First-principles data

α-BeBr2 | hybrid DFT (HSE06) | computed largest eigenvalue gap in the neighborhood of the Fermi level 6.587 eV | computed highest occupied to lowest unoccupied eigenvalue gap 6.587 eV
LiVF4 (I41/a), (110) surface, 3.4 Å film | DFT-PBEsol | ionization potential (IP) 5.0 eV
Co2 Mn1 P2 W1 (#31) | DFT-PBE | heat of formation -0.5 eV per atom
alpha-Bi, (11-20) face, 13.6 Å film | DFT-PBEsol | workfunction 4.0 eV [experimental value: Bi (R-3m): work function = 4.25 eV (photoelectric)]
Ga2 Se1 Te1 (#166) | PET-OMat-S (machine-learned potential) | lowest zone-centre optic mode frequency (negative when imaginary) 38.14 cm^-1
half-Heusler ScAuSn, point defect Sb_Sn, 1 in 8 | DFT-PBEsol | unit-cell parameter a 6.422 Å | average of the 4 shortest interatomic distances from the doping site 2.809 Å | atomic volume change ΔΩ/Ω0 0.235 %
Cd1 La2 Pd2 (#127), (101) face, 7.0 Å film | r2SCAN+rVV10 | electronic DOS in a window of about ±0.2 eV centered on the Fermi energy 0.842 states/eV per atom
Ge1 Ta2 Te1 (#44), (010) face, 5.4 Å film | DFT-PBEsol | nearest-neighbor distance averaged over all atoms 2.651 Å | distance between the top and bottom atomic planes of the slab 4.077 Å | min. internuclear distance 2.507 Å
theta-Al2O3, neutral point defect V_Al (4-fold site), 30-atom cell, O-rich | SevenNet-0 (machine-learned potential) | ΔEf 4.1 eV
Ge1 Hf1 O6 Si1 (#3) | MACE-MPA-0 (machine-learned potential) | atomic volume 18 Å3/atom
Ba2 O6 Sn1 Zr1 (#123), neutral point defect V_O (next to 2 Zr), 30-atom cell, from the pure elements | LAK (remark: doubtful: it includes the strain energy of another functional's geometry) | ΔEf 7.4 eV
Co1 Si1 V1 (#216) | DFT-PBE | atomic volume 13 Å3/atom [experimental value: Co1 Si1 V1 (Pnma): volume = 12.23 Å³/atom (293 K, diffraction)]